Calculated properties

| compound | space group | method | remark | result | experiment |
|---|---|---|---|---|---|
| Na3Li5Fe4O12 | P1 | r2SCAN+U | the magnetic order is undecided | total magnetic moment per atom 0.0 μ_B/atom | - |
| monoclinic La2Re2Ga2C (lanthanum rhenium gallium carbide) | C2/m, monoclinic | r2SCAN | - | formation enthalpy -0.4 eV/atom | - |
| monoclinic K4CrP2Br2 | P2/m, monoclinic | r2SCAN+rVV10 | - | volume 33 A^3/atom | - |
| Li2SrSi2 | I4/mmm | PBE | - | total magnetic moment per atom 0.0 μ_B/atom | - |
| triclinic CrO2(OH) | P1, triclinic | HSE06 | - | calculated minimum direct band gap 3.07 eV | - |
| cubic Cs2BeCoO4 (cesium beryllium cobalt oxide) | F-43m, cubic | r2SCAN | - | volume 16 A^3/atom | - |
| tetragonal Os3Al4Si (osmium aluminum silicide) | P4/mmm, tetragonal | r2SCAN | - | volume 13 A^3/atom | - |
| NbRhSn half-Heusler | - | r2SCAN+rVV10 | - | formation enthalpy -0.6 eV/atom | - |
| SbSBr | R-3m | HSE06 | - | calculated minimum direct band gap 1.46 eV | SbSBr (Pnma): optical gap 2.2 eV (approximate, light absorption) |
| tetragonal Cu2GaAlSe4 (copper gallium aluminum selenide) | I-4, tetragonal | r2SCAN+rVV10 | - | volume 21 A^3/atom | - |
| tetragonal SrLaNiO4 (strontium lanthanum nickel oxide) | I4mm, tetragonal | r2SCAN+U | - | formation enthalpy -2.7 eV/atom | - |
| K2TiSe3 | Cmc21 | PBE | - | total magnetic moment per atom 0.0 μ_B/atom | - |
| rhombohedral Cr2Fe3Ge2 (chromium iron germanide) | R3m, rhombohedral | r2SCAN | the magnetic order is undecided | total magnetic moment per atom 1.1 μ_B/atom | - |
| tetragonal intermetallic LaIr3In4 | P4/mmm, tetragonal | r2SCAN | - | volume 22 A^3/atom | - |
| LiGaS2 | Pna21 | HSE06 | - | calculated electronic band gap 4.2 eV | band gap 3.93 eV (300 K, optical absorption) |
| Li5Mn4O10 | P1 | r2SCAN+U | - | calculated electronic band gap 1.6 eV | - |